| Crystal | Symmetry | Method | Result | measured |
|---|---|---|---|---|
| VTaO5 | P4/n, tetragonal | r2SCAN | valence-band hole effective mass within the ab plane 1.9 mₑ; effective hole mass along the crystallographic c axis 1.9 mₑ | - |
| ErCe2K3S6 | C2/m, monoclinic | r²SCAN+rVV10 | hole effective mass along b 34 mₑ; effective hole mass parallel to a 34 mₑ | - |
| BS | P-3m1, trigonal | r²SCAN+rVV10 | valence-band hole effective mass within the ab plane 1.9 mₑ; effective hole mass along the crystallographic c axis 0.26 mₑ | BS (R-3m): hole mass 0.93 m_e (in the basal plane, 295 K, micro-ARPES) |
| Ag3ClF3 | P-1, triclinic | r2SCAN | mh* at 2° from [110] 1.2 mₑ; hole effective mass at 26° from the a* axis 9.3 mₑ; hole effective mass mh* at 4° from the (001) normal 44 mₑ | - |
| Mg4GeSi | R-3m | r2SCAN | valence-band hole effective mass within the ab plane 0.36 mₑ; effective hole mass along the crystallographic c axis 0.38 mₑ | - |
| La4Sr3O9 | R3, rhombohedral | r2SCAN | valence-band hole effective mass within the ab plane 3.0 mₑ; effective hole mass along the crystallographic c axis 5.2 mₑ | - |
| CoZnAg2F6 | P2_1/c, monoclinic | r²SCAN+U | mh* (⊥ ab plane) 34 mₑ | - |
| ZrLa3Rb3Se8 | R-3m, rhombohedral | r²SCAN+rVV10 | valence-band hole effective mass within the ab plane 0.77 mₑ; effective hole mass along the crystallographic c axis 8.2 mₑ | - |
| Ba2Se3O8 | P-1, triclinic | r2SCAN | mh* at 22° from [110] 4.4 mₑ; mh* at 19° from [101] 19 mₑ; mh* at 10° from [1−1−1] 35 mₑ | - |
| SnInICl2 | P1, triclinic | r²SCAN+rVV10 | hole effective mass at 8° from the a* axis 0.58 mₑ; mh* at 7° from [011] 0.77 mₑ; mh* at 8° from [01−1] 0.82 mₑ | - |
| NpIn3F7 | Cm, monoclinic | r2SCAN | hole effective mass along b 1.9 mₑ; mh* at 11° from [10−1] 2.0 mₑ; mh* at 12° from [101] 5.0 mₑ | - |
| NaCa2InCl8 | P2/m | r²SCAN+rVV10 | mh* at 21° from [10−1] 3.6 mₑ; mh* at 19° from [101] 10 mₑ; hole effective mass along b 15 mₑ | - |
| Rb3Mg2Br7 | Cmmm | r²SCAN+rVV10 | effective hole mass parallel to a 1.4 mₑ; hole effective mass along b 1.7 mₑ; effective hole mass along the crystallographic c axis 18 mₑ | - |
| ZnLaBa2Se5 | Cmc2_1, orthorhombic | r²SCAN+rVV10 | hole effective mass along b 0.74 mₑ; effective hole mass along the crystallographic c axis 3.5 mₑ; effective hole mass parallel to a 4.5 mₑ | - |
| ZrTl3Sb3S8 | R-3m, rhombohedral | r²SCAN+rVV10 | valence-band hole effective mass within the ab plane 0.41 mₑ; effective hole mass along the crystallographic c axis 0.52 mₑ | - |
| AlRaH5 | Pna2_1, orthorhombic | r2SCAN | hole effective mass along b 0.60 mₑ; effective hole mass parallel to a 0.90 mₑ; effective hole mass along the crystallographic c axis 1.1 mₑ | - |
| NbCrO4 | P2/c, monoclinic | r²SCAN+U | mh* at 2° from [101] 4.2 mₑ; hole effective mass along b 4.6 mₑ; mh* at 7° from [10−1] 10 mₑ | - |
| Bi3AlSb2O11 | Pc | r2SCAN | hole effective mass along b 5.2 mₑ; hole effective mass at 9° from the a* axis 6.3 mₑ; hole eff. mass (9° from c) 8.2 mₑ | - |
| Mo3Fe2NaO12 | P-1, triclinic | r²SCAN+U | hole effective mass along b 35 mₑ | - |
| VTl2Br2Cl4 | C2/m, monoclinic | r²SCAN+U+rVV10 | hole effective mass at 16° from the a* axis 0.52 mₑ; hole eff. mass (16° from c) 1.4 mₑ; hole effective mass along b 2.9 mₑ | - |
| TcAgTlBr6 | P312, trigonal | r²SCAN+rVV10 | valence-band hole effective mass within the ab plane 1.4 mₑ; effective hole mass along the crystallographic c axis 1.3 mₑ | - |
| C10H16ClN | P2_1, monoclinic | r²SCAN+rVV10 | hole effective mass along b 3.0 mₑ; effective hole mass parallel to a 3.9 mₑ; mh* (⊥ ab plane) 26 mₑ | - |
| URb2I4Cl2 | C2/m, monoclinic | r²SCAN+U | hole effective mass along b 1.3 mₑ; mh* at 9° from [101] 1.4 mₑ; mh* at 28° from [10−1] 2.9 mₑ | - |
| Th2CBr3 | C2/m, monoclinic | r²SCAN+rVV10 | hole effective mass along b 0.58 mₑ | - |
| yellow-phase PbCsI3 | - | r²SCAN+rVV10 | effective hole mass along the crystallographic c axis 1.2 mₑ; hole effective mass along b 1.6 mₑ; effective hole mass parallel to a 1.7 mₑ | - |
| NH4V3O8 | P2_1/m, monoclinic | r²SCAN+rVV10 | hole effective mass along b 6.1 mₑ; effective hole mass parallel to a 6.3 mₑ; mh* (⊥ ab plane) 41 mₑ | - |
| Na2GeOS2 | Cmc2_1, orthorhombic | r2SCAN | effective hole mass parallel to a 1.3 mₑ; effective hole mass along the crystallographic c axis 2.4 mₑ; hole effective mass along b 2.8 mₑ | - |
| InLaO3 | P2_1/m, monoclinic | r2SCAN | hole effective mass along b 1.0 mₑ; effective mass of holes in the [101] direction 5.3 mₑ; mh* at 5° from [10−1] 14 mₑ | - |
| YAgRbCl5 | C2/c, monoclinic | r²SCAN+rVV10 | hole effective mass at 2° from the a* axis 2.6 mₑ; hole effective mass along b 3.5 mₑ; hole eff. mass (2° from c) 4.6 mₑ | - |
| Sr2GeSe2S2 | Ama2 | r²SCAN+rVV10 | effective hole mass parallel to a 0.96 mₑ; effective hole mass along the crystallographic c axis 1.4 mₑ; hole effective mass along b 6.6 mₑ | - |
| Ga2Mg3Cl8 | C2/m, monoclinic | r²SCAN+rVV10 | m* of holes at 9° from the a-axis 0.66 mₑ; hole effective mass mh* at 9° from the (001) normal 1.6 mₑ; hole effective mass along b 4.8 mₑ | - |
| UAgCsTe3 | Cmcm, orthorhombic | r²SCAN+rVV10 | effective hole mass along the crystallographic c axis 1.8 mₑ; effective hole mass parallel to a 8.4 mₑ; hole effective mass along b 36 mₑ | - |